| Crystal | Symmetry | Method | Result | observed |
|---|---|---|---|---|
| CoZn13 | C2/m | SevenNet-l3i5 (machine-learned potential) | volume 14.6 Å³ per atom | volume = 14.32 Å³/atom (diffraction) |
| Tl5CoF8 | R-3m | r²SCAN | largest spin moment on one atom 3.190 μB | - |
| hcp Ni | P63/mmc | GGA-PBE | magnetic moment 0.63 μB per atom | Ni (Fm-3m): saturation moment per atom = 0.605 μB (0 K, absolute saturation) |
| KLaHf2O6 | Fm-3m | LDA+U | electron effective mass 2.61 electron masses | - |